compound, space group, case, theory, remark, result, measured
MgAu, "R-3m, #166", -, DFT (PBEsol), -, lattice constant a 4.602 Å; lattice constant c 5.640 Å; density 10.66 g/cm³; mean distance to the nearest neighbour 2.818 Å; mean distance from Au to its 8 nearest neighbours 2.819 Å, -
Hf2Zr2C3, R3m, -, DFT (PBEsol), -, lattice constant a 3.288 Å; lattice constant c 31.96 Å, -
Hf2SeTe3, "P3m1, #156", "antimony incorporated on the tellurium sublattice (SbTe) (site 3 of 3), 1 of 12 replaced", r²SCAN+rVV10, -, lattice constant a 3.876 Å; lattice constant c 13.78 Å; mean distance from the doped site to its 3 nearest neighbours 2.816 Å; change in volume per atom 0.979 %, -
NbSiC2, P3m1, "N substituting for C (site 5 of 6), 1 in 18", DFT (r2SCAN), -, lattice constant a 3.198 Å; lattice constant c 16.46 Å; mean distance from the doped site to its 4 nearest neighbours 1.969 Å; change in volume per atom -0.507 %, -
Ti3TaSi8, "Cm, #8", "hafnium incorporated on the titanium sublattice (HfTi) (site 1 of 2), 1 of 6 replaced", DFT (PBEsol), -, lattice constant a 7.068 Å; lattice constant b 7.161 Å; lattice constant c 7.012 Å; mean distance from the doped site to its 10 nearest neighbours 2.720 Å; change in volume per atom 1.612 %, -
BiSb3Te6, "R3m, #160", "phosphorus incorporated on the tellurium sublattice (PTe) (site 4 of 6), with 16.7% phosphorus", PBE+D3(BJ), -, lattice constant a 4.162 Å; lattice constant c 58.67 Å; mean distance from the doped site to its 3 nearest neighbours 2.723 Å; change in volume per atom -7.863 %, -
WTaS4, P-6m2, -, rev-vdW-DF2, -, lattice constant a 3.243 Å; lattice constant c 12.24 Å, -
Lu4Sb3P, "Pm-3m, #221", -, DFT (PBEsol), -, lattice constant a 5.877 Å, -
HfGeSi2O8, I-4m2, -, DFT (PBE), -, lattice constant a 6.429 Å; lattice constant c 6.037 Å; density 5.794 g/cm³; mean distance to the nearest neighbour 1.710 Å; mean distance from Ge to its 8 nearest neighbours 2.135 Å, -
NiIn2, "I4/mcm, #140", -, DFT (PBE), -, lattice constant a 6.469 Å; lattice constant c 5.480 Å; density 8.351 g/cm³; mean distance to the nearest neighbour 2.751 Å; mean distance from Ni to its 10 nearest neighbours 2.753 Å, -
MnCoF4, "Cmm2, #35", "chlorine incorporated on the fluorine sublattice (ClF) (next to 2 Co and 1 Mn), 1 of 16 replaced", DFT (PBE), -, lattice constant a 6.814 Å; lattice constant b 7.063 Å; lattice constant c 3.301 Å; mean distance from the doped site to its 3 nearest neighbours 2.312 Å; change in volume per atom 3.880 %, -
calcite-type VBO3, -, "hafnium incorporated on the vanadium sublattice (Hf_V), 1 of 8 replaced", DFT (PBEsol), -, lattice constant a 4.639 Å; lattice constant c 14.55 Å; mean distance from the doped site to its 6 nearest neighbours 2.067 Å; change in volume per atom 2.846 %, -
BiSbSTe2, "Pm, #6", -, DFT (PBEsol), -, lattice constant a 7.258 Å; lattice constant b 4.196 Å; lattice constant c 10.37 Å; density 6.720 g/cm³; mean distance to the nearest neighbour 2.826 Å; β of the conventional cell 104.7 °, -
WSSe, "P-3m1, #164", "phosphorus incorporated on the sulfur sublattice (PS), 1 of 8 replaced", PBE+D3(BJ), -, lattice constant a 3.223 Å; lattice constant c 12.31 Å; mean distance from the doped site to its 3 nearest neighbours 2.416 Å; change in volume per atom -0.610 %, -
Sb2S3, "Pnma, #62", -, PBE+D3(BJ), -, lattice constant a 11.16 Å; lattice constant b 3.841 Å; lattice constant c 10.91 Å; density 4.821 g/cm³; mean distance to the nearest neighbour 2.545 Å; mean spacing of the layers 5.582 Å, "a = 11.33, b = 3.83, c = 11.25 Å (diffraction, on the paper's own axes), density = 4.63 g/cm³ (stibnite, specific gravity of mineral)"
6R-CaSi2, -, "arsenic incorporated on the silicon sublattice (AsSi) (site 1 of 2), 1 of 16 replaced", DFT (PBEsol), -, lattice constant a 3.866 Å; lattice constant c 29.82 Å; mean distance from the doped site to its 3 nearest neighbours 2.443 Å; change in volume per atom 0.608 %, -
CoPd, R-3m, -, DFT (PBEsol), -, lattice constant a 2.639 Å; lattice constant c 12.67 Å; density 10.78 g/cm³; mean distance to the nearest neighbour 2.604 Å; shortest distance between two atoms 2.604 Å, -
Zr2TiPdSi4, "Pm, #6", "gallium incorporated on the silicon sublattice (GaSi) (site 2 of 4), with 12.5% gallium", DFT (r2SCAN), -, lattice constant a 5.044 Å; lattice constant b 3.741 Å; lattice constant c 7.168 Å; mean distance from the doped site to its 9 nearest neighbours 2.758 Å; change in volume per atom 0.553 %, -
Sc3Ta3Al2N2, "Amm2, #38", "gallium incorporated on the aluminum sublattice (GaAl) (11-fold site), 1 of 6 replaced", DFT (PBEsol), -, lattice constant a 8.595 Å; lattice constant b 3.243 Å; lattice constant c 10.98 Å; mean distance from the doped site to its 11 nearest neighbours 2.942 Å; change in volume per atom -0.407 %, -
ScGaAl2O6, "R3, #146", -, DFT (LDA), -, lattice constant a 4.918 Å; lattice constant c 13.38 Å, -
Bi2S3, "R-3m, #166", "antimony incorporated on the sulfur sublattice (SbS) (3-fold site), with 16.7% antimony", r²SCAN+D3(BJ), -, lattice constant a 4.014 Å; lattice constant c 28.86 Å; mean distance from the doped site to its 3 nearest neighbours 2.990 Å; change in volume per atom 2.930 %, -
LaCuOTe, "P4/nmm, #129", -, DFT (PBE), -, lattice constant a 4.189 Å; lattice constant c 9.430 Å; density 6.946 g/cm³; mean distance to the nearest neighbour 2.537 Å; shortest distance between two atoms 2.407 Å, "a = 4.178 Å (single crystal, 153 K, single-crystal X-ray diffraction)"
MgSiP2, "R-3m, #166", -, DFT (PBE), -, lattice constant a 3.511 Å; lattice constant c 18.82 Å; density 2.834 g/cm³; mean distance to the nearest neighbour 2.498 Å; shortest distance between two atoms 2.426 Å, "MgSiP2 (chalcopyrite, I-42d): density = 2.296 g/cm³ (X-ray)"
Zr2Sn2S3Se5, "P1, #1", "arsenic incorporated on the selenium sublattice (AsSe) (site 4 of 5), 1 of 10 replaced", PBE+D3(BJ), -, lattice constant a 3.706 Å; lattice constant b 6.467 Å; lattice constant c 12.55 Å; mean distance from the doped site to its 3 nearest neighbours 2.714 Å; change in volume per atom -0.501 %, -
Se, P3121, -, DFT (PBEsol), -, lattice constant a 4.029 Å; lattice constant c 5.131 Å, "a = 4.366, c = 4.959 Å (hexagonal, 298 K)"
SrTiO3, "P4mm, #99", "scandium incorporated on the titanium sublattice (ScTi), with 12.5% scandium", DFT (LDA), "doubtful: the cells may differ in a second way, such as a distortion that only some of them made, so their differences needn't come from the stated change", lattice constant a 3.873 Å; lattice constant c 3.890 Å; mean distance from the doped site to its 6 nearest neighbours 2.020 Å; change in volume per atom 1.612 %, -
SrCaZn4P4, "P-1, #2", "indium incorporated on the zinc sublattice (InZn) (site 2 of 2), 1 of 12 replaced", DFT (r2SCAN), -, lattice constant a 4.099 Å; lattice constant b 7.098 Å; lattice constant c 8.052 Å; mean distance from the doped site to its 4 nearest neighbours 2.555 Å; change in volume per atom 2.118 %, -
Mg2Cd4Zn4TeS9, "R3m, #160", middle dopant–dopant configuration, DFT (r2SCAN), -, lattice constant a 8.062 Å; lattice constant c 49.73 Å; shortest distance between the two Te atoms 5.628 Å, -
W2S3Te, Pmn21, -, PBE+D3(BJ), -, lattice constant a 3.236 Å; lattice constant b 5.567 Å; lattice constant c 12.73 Å, -
KSn2Cl5, Fmmm, "Cs substituting for K, 1 in 4", DFT (r2SCAN), -, lattice constant a 11.42 Å; lattice constant b 11.42 Å; lattice constant c 14.34 Å; mean distance from the doped site to its 10 nearest neighbours 3.544 Å; change in volume per atom 3.185 %, -
C, "R-3m, #166", "ε_biaxial = +0.5%, strain plane (111)", DFT (PBEsol), -, lattice constant a 2.528 Å; lattice constant c 6.151 Å, -
SnGe4Se2Te3, "Cm, #8", -, DFT (r2SCAN), -, lattice constant a 7.781 Å; lattice constant b 4.149 Å; lattice constant c 17.02 Å, -